Benchmark for BaB2S4 (Cc)

Volume
- calculated, DFT-PBE: 22.21 Å³/atom
- calculated, r2SCAN+rVV10: 20.96 Å³/atom
- calculated, DFT-PBEsol: 20.72 Å³/atom
- calculated, MACE-MPA-0 (machine-learned potential): 22.44 Å³/atom
- calculated, DFT-r2SCAN: 21.65 Å³/atom
- calculated, PBEsol+D3: 20.1 Å³/atom
- calculated, r2SCANh: 21.6 Å³/atom
- lab: 20.99 Å³/atom (diffraction)